Calculated properties

DyGaO3 (#206) by r2SCAN (remark: with most of the surface rearranged) => mean surface energy of the equilibrium shape 1.45 J/m², flatness of the equilibrium shape 1, elongation of the equilibrium shape 1, sphericity of the equilibrium shape 0.95, formation energy of a 5 nm particle -2.887 eV per atom
NaTaWS4 (Pmmn) by r2SCAN => formation energy -1.23 eV per atom
Ag23InBAs7S32 (Cm) by r2SCANh => density 4.86 g/cm³
ordered ZnIn0.875Al0.125S2Cl (#3) by HSE06 => calculated least direct gap 2.90 eV, calculated band gap with spin-orbit coupling 2.88 eV, density 3.58 g/cm³, energy above competing phases 29 meV/atom
Cu17Au5Bi2 (#139) by r2SCAN => density 11.62 g/cm³, energy above competing phases 38 meV/atom, cohesive energy 3.66 eV/atom, states at Fermi level 0.33 per eV per atom
Li2Hf6Os5Cu2Sb6 (#5), (10-1) surface by r2SCAN => surface energy 1.65 J/m²
Ba2HfTaO6 (#164) by r2SCAN => volume 14.1 Å³ per atom
Sr2ZnN2 (I4/mmm) by r2SCAN+rVV10 => volume 18.7 Å³ per atom [observed: volume = 19.24 Å³/atom (diffraction)]
Ti2AlB6 (#12), (001) surface, slab: large by the study of adsorption in BEEF-vdW (on RPBE's structures) => spread of the adsorption energy of Cl over BEEF-vdW's ensemble 0.17 eV, spread of the adsorption energy of OH over BEEF-vdW's ensemble 0.23 eV, spread of the adsorption energy of Cl less that of OH over BEEF-vdW's ensemble 0.11 eV
Ti3C2N (P4/nmm), (001) surface by r2SCAN => work function 2.88 eV
Au2CrAl (#139) by r2SCAN => lead of parallel spins over the best other order -59 meV per magnetic atom
Sr4Zn2Ge (#62) by r2SCAN => net magnetic moment 0.00 μB per atom
Rb3MgAu10 (P2/m) by r2SCAN => volume 24.0 Å³ per atom
Rb2GeCl4 (P21212), (011) surface by r2SCAN+rVV10 => surface energy 0.22 J/m²
LiMg2GaTe4 (Pc) by r2SCAN+rVV10 => formation energy -0.86 eV per atom
RbCu2Al3O6 (#166) by r2SCAN => net magnetic moment 0.00 μB per atom